Computed values

We ran r2SCAN+D4 on Ba2In2Se5 (space group Pbca) and found that its volume is 31 Å³ per atom. In the lab, it shows a volume of 30.57 Å³/atom (diffraction).